Simulation summary

SnBiSbS4, sheet by rev-vdW-DF2 (remark: doubtful) → electron affinity 5.34 eV
BiSbSe3, sheet, bilayer, 0° twist, Se atop Sb by HSE06+D3(BJ) (remark: doubtful) → electron affinity 4.80 eV
TaWMo2As2P2 (Pm), 1/1 SL by r²SCAN → density 10.23 g/cm³, mean distance to the nearest neighbour 2.487 Å, lattice constant a 5.723 Å, lattice constant b 3.294 Å, lattice constant c 6.618 Å, β of the conventional cell 90.02 °
CoNiSi4 (P4/mmm), 1/1 SL by LDA → density of states within about 0.4 eV of the Fermi level 0.181 states/eV per atom
Ba2TaSnO6 (P4/mmm), 2/2 SL by MACE-MPA-0 (machine-learned potential) → volume 14.6 Å³/atom
Cu2TlInSe2S2 (P-4), 2/2 SL by PBE → energy of formation -0.35 eV/atom
SbGaSe2Te, sheet by LDA (remark: doubtful) → ionization energy 4.67 eV
titanium disulfide, sheet by LDA (remark: doubtful: it includes the strain energy of another functional's geometry) → energy of formation -1.40 eV/atom
WMoP2SbAs (Cm), 1 + 1 superlattice by MACE-MPA-0 (machine-learned potential) → energy of formation -0.13 eV/atom
nickel bromide, sheet, bilayer, parallel stacking, Br above subsurface Br by PBE → largest spin moment on one atom 1.406 μB
Cu2AlInO4 (P3m1), 1 + 1 superlattice by HSE06 → largest spin moment on one atom 0.778 μB
A-type scandium oxide by RPBE+U → mean electron mass 0.95 m_e
EuCd2Sb2 (P-3m1) by RPBE → net moment 1.40 μB/atom; vs observed: saturation moment per atom = 1.39 μB (trigonal layered, CaAl2Si2 type, single crystal, 1.8 K, SQUID magnetization)
AlInPBr (Pm), 2/2 SL by LDA → theoretical band gap 0.78 eV
SnS2, sheet, two layers, parallel, S over Sn by HSE06 → theoretical smallest direct gap 2.427 eV
TaWMo4 (Cmme), 2/2 SL by PBE → theoretical band gap 0.00 eV
ordered Hf0.5Ti0.5O2 (I-4m2), 1/1 SL by PET-OMat-S (machine-learned potential) → volume 12.9 Å³/atom
CsRbSn2Br6 (P4/mmm), 1/1 SL by PBE+D3(BJ) → mean electron mass 0.09 m_e
AlAg (P4/mmm), 1/1 SL by r2SCAN+rVV10 → theoretical band gap 0.00 eV
Fe2TeSeS2 (Pm), 1/1 SL by MACE-MPA-0 (machine-learned potential) → shear modulus (Hill average) 63.82 GPa, Young's modulus (Hill average) 156.7 GPa, highest zone-centre vibration of the computed cell 313.4 cm⁻¹, Poisson's ratio (Hill average) 0.228, longitudinal speed of sound in a polycrystal 5.225 km/s, transverse speed of sound in a polycrystal 3.103 km/s
Ga2TeSe, sheet, two layers, parallel, Te over Ga by LDA+SOC (remark: doubtful) → electron affinity 4.84 eV
Zr2TaTiSi4 (Pm), 1 + 1 superlattice by vdW-DF-cx → volume 16.2 Å³/atom
VPO3, sheet, two layers, parallel, O over a deeper O by PET-OMat-S+D3(BJ) (machine-learned potential) → binding energy of the two layers 0.325 J/m²
ZrSnO4 (P21/c) by HSE06@PBE → theoretical band gap 4.43 eV